Calculated properties

When B2 PdTi (at 2.5 GPa) is calculated with DFT-PBEsol, the cell volume per atom is 15 Å^3/atom. Measurements on PdTi (Pm-3m) at ambient pressure find a volume of 16.08 Å³/atom (diffraction).
When ZrSeS (#164) is calculated with r2SCAN+D3(BJ), the cell volume per atom is 24 Å^3/atom.